First-principles data

## HfZr2CN2 [P3m1], uniaxially strained by -2.4% along [0001]
DFT (PBEsol) results
atomic volume: 11.8 Å^3/atom

## SrSi2 [P6/mmm]
PET-OMAD-S (machine-learned potential) results
atomic volume: 22.1 Å^3/atom
observed: SrSi2 (P4332): volume 23.04 Å³/atom (diffraction)

## NaAgTa2O6 [R3], at 2 GPa
PET-OMAD-S+D3(BJ) (machine-learned potential) results
atomic volume: 11.6 Å^3/atom

## PbBi5 [P-62m], at a pressure of 4.5 GPa
DFT (PBEsol) results
atomic volume: 28.1 Å^3/atom

## T′-La2CuO4
PET-OMat-S (machine-learned potential) results
atomic volume: 14.6 Å^3/atom
observed: La2CuO4 (Cmce): volume 13.63 Å³/atom (diffraction)

## ordered Sn0.25Ge0.5Si0.25O2 [C2/m]
r2SCAN meta-GGA results
atomic volume: 9.6 Å^3/atom

## SrTi2ZrO6 [P4/mmm], at 12 GPa
MACE-MPA-0 (machine-learned potential) results
atomic volume: 11.2 Å^3/atom

## Sr2FeNbO6 [P4/mmm], +1.5% biaxial strain parallel to (110)
MACE-MPA-0 (machine-learned potential) results
atomic volume: 13.5 Å^3/atom

## SnPbSe2 [P4/mmm]
PET-OMat-S (machine-learned potential) results
atomic volume: 29.0 Å^3/atom

## Sr2ZrHfO6 [Amm2], at 2 GPa
PET-MAD-S 1.6 (machine-learned potential) results
atomic volume: 14.0 Å^3/atom

## Pt2ZnSn [F-43m], at a pressure of 16 GPa
PET-OMAD-S (machine-learned potential) results
atomic volume: 14.9 Å^3/atom

## Pd3Fe [R-3m]
DFT (PBEsol) results
atomic volume: 14.0 Å^3/atom

## WHfS3Se [P3m1]
PBE+D3(BJ) results
atomic volume: 19.8 Å^3/atom

## ordered Sn0.5Si0.5O2 [Pmma], at a pressure of 1.5 GPa
r2SCAN meta-GGA results
atomic volume: 21.8 Å^3/atom

## PtNiAl3 [P3m1], at a pressure of 8 GPa
DFT-LDA results
atomic volume: 13.8 Å^3/atom

## HgSO4 [F-43m]
MACE-MPA-0 (machine-learned potential) results
atomic volume: 26.3 Å^3/atom
observed: HgSO4 (Pmn21): volume 12.59 Å³/atom (diffraction)

## ZnMg3O4 [P4mm]
DFT-LDA results
atomic volume: 14.5 Å^3/atom

## ordered Hf2Al0.5Ga0.5 [P4/nbm]
PET-MAD-S 1.6 (machine-learned potential) results
atomic volume: 19.9 Å^3/atom

## NbWCo4 [F-43m], uniaxially strained by +3% along [001]
DFT (PBEsol) results
atomic volume: 12.0 Å^3/atom

## AuCuIn2O4 [C2/m]
MACE-MPA-0+D3(BJ) (machine-learned potential) results
atomic volume: 14.6 Å^3/atom

## 2H-WSe2 [P63/mmc], -1.5% biaxial strain in the (0001) plane
PET-MAD-S 1.6+D3(BJ) (machine-learned potential) results
atomic volume: 20.3 Å^3/atom
observed: unstrained WSe2 (P63/mmc): volume 20.15 Å³/atom (diffraction)

## CsSrBr3 [Pnma], uniaxially strained by -1.5% along [010]
DFT (PBEsol) results
atomic volume: 39.3 Å^3/atom

## Hf3C2N [C2/m], +2.25% biaxial strain parallel to (010)
PET-OMAD-S (machine-learned potential) results
atomic volume: 12.4 Å^3/atom

## CdZnO2 [R3m], +1% biaxial strain in the (0001) plane
DFT (PBE) results
atomic volume: 14.8 Å^3/atom